Computed values

Experimentally, unstrained MoWS4 (alloy, P63/mmc) has a smallest direct gap of 1.85 eV (photoluminescence). With GFN1-xTB (tight binding), we obtain for MoWS4 in R3m (biaxially strained by +2.25% in the (0001) plane) a theoretical smallest direct gap of 0.958 eV.
With DFT (LDA), we obtain for Cu2GaAlO4 in P-3m1 a theoretical smallest direct gap of 2.156 eV.